r2SCAN meta-GGA run on Ca₂LaTaO₆ (#7) finished: atomic volume = 13.6 Å3/atom
r2SCAN meta-GGA run on lanthanum monobismuthide (#225) finished: theoretical energy gap = 0.00 eV; vs lab value: band gap = 0 eV (NaCl type, a metal, no gap)
r2SCAN meta-GGA run on molybdenum iron boride (#127) finished: shear modulus μ = 188 GPa, E-modulus = 463 GPa
r2SCAN meta-GGA run on Zr3N2 (R-3c), (10-10) surface finished: surface formation energy = 2.29 J/m²
HSE06 hybrid DFT run on manganese selenophosphate (#12) finished: theoretical Eg (direct) = 2.34 eV, theoretical band gap in the presence of spin-orbit coupling = 2.24 eV; vs lab value: MnPSe3 (R-3): band gap = 2.29 eV (295 K, optical transmission), optical gap = 2.5 eV
r2SCAN meta-GGA run on Ba₃YRu₂O₉ (#194) finished: shear modulus μ = 56 GPa, E-modulus = 147 GPa
r2SCAN meta-GGA run on Fe₃Ni₁₃ (#187) finished: Fermi velocity (RMS average) = 4.30 10⁵ m/s, Drude plasma frequency for E ∥ a = 5.82 eV, Drude plasma frequency for E ∥ b = 5.82 eV, Drude plasma frequency for E ∥ c = 5.45 eV
r2SCAN meta-GGA run on FeB-type hafnium monosilicide(2 1 0) finished: r2SCAN-calculated energy of nondissociative adsorption of H₂ = -0.37 eV
G0W0 with spin-orbit coupling run on BeSiAs₂ (#33) finished: theoretical energy gap = 1.71 eV
HSE06 hybrid DFT run on β-zinc pyrovanadate finished: theoretical Eg (direct) = 3.80 eV
r2SCAN meta-GGA run on TiTaN(1 1 1) (#10) finished: surface formation energy = 2.59 J/m²
r2SCAN meta-GGA run on spinel cadmium aluminum oxide(1 0 0) (remark: may be polar) finished: surface formation energy = 1.84 J/m²